## 15R-SiC [R3m], external pressure of 10 GPa
HSE06 results
calculated band gap: 2.86 eV
measured: SiC (15R, R3m) at ambient pressure: band gap 3.0 eV (indirect)

## Sr4SeS3 [Cmmm]
GGA-PBEsol results
energy of formation: -2.15 eV/atom

## NaRbTe [F-43m]
LDA results
calculated band gap: 1.88 eV

## KTaO3 [Cmmm]
HSE06 results
calculated band gap: 3.63 eV
measured: KTaO3 (perovskite, Pm-3m): band gap 3.5 eV (approximate)

## MoO3-II [P21/m], +0.75% uniaxial strain along [001]
r2SCAN+rVV10 results
calculated band gap: 2.31 eV
measured: unstrained MoO3 (orthorhombic alpha-MoO3, Pnma): band gap 3.2 eV

## Y2H2SeS3 [Pm], uniaxial strain ε = +1.5% along [010]
optB88-vdW results
energy relative to the unstrained cell: 1.087 meV/atom
uniaxial stress, positive in tension: 1.061 GPa

## Zn4S3Te [Amm2]
PET-MAD-S 1.6 (machine-learned potential) results
volume: 21.7 Å³/atom

## Ba4Sr2Te5S [Cm]
LDA results
remark: doubtful: it includes the strain energy of another functional's geometry
energy of mixing from Ba2SrS3 and Ba2SrTe3 in the P-3m1 structure: 23.47 meV/atom

## NbSi2C3 [I-4m2]
SevenNet-l3i5 (machine-learned potential) results
lowest optical phonon at the zone centre (negative if imaginary): 128.2 cm⁻¹

## La3RhAl3Ge2 [P-62m]
HISS+SOC results
calculated band gap: 0.00 eV

## cubic spinel ZnGa2O4, uniaxial strain ε = -1% along [111]
GGA-PBEsol results
calculated smallest direct gap: 2.667 eV

## RbKIn2PbSn [Imm2]
r²SCAN results
density: 5.305 g/cm³
mean distance to the nearest neighbour: 3.256 Å
lattice constant a: 6.960 Å
lattice constant b: 6.962 Å
lattice constant c: 17.57 Å
mean distance from Rb to its 9 nearest neighbours: 3.808 Å

## C15 Laves phase BaPt2
LDA results
density of states within about 0.2 eV of the Fermi level: 0.568 states/eV per atom

## BaCuAl3 [I4mm]
r2SCAN+SOC results
energy of formation: -0.24 eV/atom

## TaGe2 [P6_222]
rev-vdW-DF2 results
volume: 16.6 Å³/atom
measured: volume 15.79 Å³/atom (diffraction)

## Bi2TaNbO8 [P2]
evGW0@r2SCAN results
calculated band gap: 3.58 eV

## cubic spinel Ge3N4, +2% strain along [001], no Poisson relaxation
HSE06 results
remark: doubtful: two programs disagree under PBEsol
energy relative to the unstrained cell: 4.951 meV/atom

## La2CdAl7 [P4mm]
LDA results
volume: 20.6 Å³/atom

## TiTa3N4 [P-6m2]
HSE06 results
remark: doubtful: it includes the strain energy of another functional's geometry
energy of formation: -1.16 eV/atom

## BCT-ZnO, uniaxial strain ε = +0.8% along [001]
B1WC results
calculated smallest direct gap: 2.209 eV
measured: unstrained ZnO (P63mc): band gap 3.25 eV (direct)

## LiLaNCl [R3m]
GGA-PBEsol results
remark: doubtful
hole mass (harmonic mean over directions): 1.473 m_e

## SnGeSi4 [P3m1], external pressure of 2 GPa
GFN1-xTB (tight binding) results
volume: 23.3 Å³/atom

## AuCu4Sn [F-43m]
r²SCAN results
energy of formation: 0.03 eV/atom

## RuPt3 [Pm-3m]
GGA-PBEsol results
volume: 14.6 Å³/atom